DFT-r2SCAN run on Cs₂O(112̄0) surface (No. 166), 8.5 Å thick finished: computed smallest valence-to-conduction band gap at the same k-point = 0.900 eV; vs observed: bulk Cs2O (R-3m): smallest direct gap = 2.2 eV (powder, 4.2 K, optical absorption)